compound  space group  system  functional  remark  result  experimental value
RbAlMo2O8  P-3m1  (0001) surface, against: CdTe  HSE06, as a correction to r2SCAN+rVV10  -  ionisation energy by HSE06 7.18 eV; electron affinity by HSE06 1.77 eV  -
Rb2USi4O12(010)  P-1  -  HSE06, as a correction to r2SCAN+rVV10  -  ionisation energy by HSE06 7.38 eV; electron affinity by HSE06 2.54 eV  -
LaHBr2(0001)  P63/mmc  -  HSE06, as a correction to r2SCAN+rVV10  -  ionisation energy by HSE06 7.68 eV; electron affinity by HSE06 2.79 eV  -
LiCdAsO4(010)  Cmcm  -  HSE06, as a correction to r2SCAN+rVV10  about 1.7 eV less on a face of like energy  ionisation energy by HSE06 9.09 eV; electron affinity by HSE06 at the most stable face 5.09 eV  -
strontium arsenate (Sr3(AsO4)2)  R-3m  (0001) facet, atoms: as cut  HSE06, as a correction to r2SCAN  -  ionisation energy by HSE06 4.61 eV; electron affinity by HSE06 -1.56 eV  -
Hf3SnO8(1-10)  P1  against: InP  HSE06, as a correction to r2SCAN  from the mean of two faces 0.4 eV apart; a learned potential puts a cut that couldn't be used 0.28 J/m² lower  ionisation energy by HSE06 7.15 eV; electron affinity by HSE06 1.81 eV  -
KDyTe2  R-3m  (10-14) surface, atoms: as cut  HSE06, as a correction to r2SCAN+rVV10  4f levels left out  ionisation energy by HSE06 4.64 eV; electron affinity by HSE06 2.72 eV  -
NaTbSe2(100)  I41/amd  -  HSE06, as a correction to r2SCAN+rVV10  4f levels left out  ionisation energy by HSE06 5.36 eV; electron affinity by HSE06 2.94 eV  -
TlInSe2  I4/mcm  (110) surface  HSE06, as a correction to r2SCAN+rVV10  about 1.4 eV more on a face of like energy  ionisation energy by HSE06 4.26 eV; electron affinity by HSE06 at the most stable face 3.33 eV  -
monoclinic terbium oxyhydroxide(001)  -  atoms: as cut, against: GaAs  HSE06, as a correction to r2SCAN+rVV10  4f levels left out  ionisation energy by HSE06 8.62 eV; electron affinity by HSE06 3.06 eV  -
indium monosulfide (InS)  P63/mmc  (0001) facet  HSE06, as a correction to r2SCAN+rVV10  -  ionisation energy by HSE06 6.16 eV; electron affinity by HSE06 4.47 eV  -
chalcopyrite CaGeN2(110)  -  atoms: as cut  HSE06, as a correction to r2SCAN+rVV10  -  ionisation energy by HSE06 5.57 eV; electron affinity by HSE06 1.31 eV  -
CaRhTeO6(0001)  P312  -  HSE06, as a correction to r2SCAN+rVV10  -  ionisation energy by HSE06 5.31 eV; electron affinity by HSE06 at the most stable face 3.65 eV  -
bismuth orthoborate (BiBO3)  P21/c  (100) facet  HSE06, as a correction to r2SCAN+rVV10  -  ionisation energy by HSE06 6.08 eV; electron affinity by HSE06 1.61 eV  -
cubic calcium metatantalate(100)  -  -  HSE06, as a correction to r2SCAN+rVV10  the crystal distorts in a learned potential  ionisation energy by HSE06 7.89 eV; electron affinity by HSE06 3.87 eV  -
MgHgSi2P4  I-4  (110) surface, against: GaP  HSE06, as a correction to r2SCAN+rVV10  from the mean of two faces 0.4 eV apart  ionisation energy by HSE06 5.90 eV; electron affinity by HSE06 3.72 eV  -
olivine magnesium orthosilicate(100)  -  -  HSE06, as a correction to r2SCAN  -  ionisation energy by HSE06 6.67 eV; electron affinity by HSE06 -0.03 eV  -
Na2MgSiO4  Pc  (010) surface  HSE06, as a correction to r2SCAN+rVV10  about 0.4 eV less on a face of like energy  ionisation energy by HSE06 6.60 eV; electron affinity by HSE06 0.87 eV  -
SrZn2P2  P-3m1  (10-11) surface  HSE06, as a correction to r2SCAN+rVV10  -  ionisation energy by HSE06 3.82 eV; electron affinity by HSE06 at the most stable face 2.37 eV  SrZn2P2 (P-3m1): ionisation energy 5 eV (powder, photoelectron yield spectroscopy)
TiV2O4(310)  Fd-3m  -  HSE06, as a correction to r2SCAN+rVV10  -  ionisation energy by HSE06 4.13 eV; electron affinity by HSE06 2.17 eV  -
In5SnSb3Te(2-10)  P1  -  HSE06, as a correction to r2SCAN+rVV10  -  ionisation energy by HSE06 4.73 eV; electron affinity by HSE06 at the most stable face 4.20 eV  -
NiAsO3  P-31m  (10-10) surface  HSE06, as a correction to r2SCAN+U+rVV10  -  ionisation energy by HSE06 6.98 eV; electron affinity by HSE06 3.52 eV  -
Sc3VO6(21-34)  R-3  -  HSE06, as a correction to r2SCAN+rVV10  about 0.5 eV more on a face of like energy  ionisation energy by HSE06 4.62 eV; electron affinity by HSE06 at the most stable face 1.70 eV  -
Ga4SnSb2Te(110)  I-42m  -  HSE06, as a correction to r2SCAN+rVV10  -  ionisation energy by HSE06 4.73 eV; electron affinity by HSE06 at the most stable face 3.72 eV  -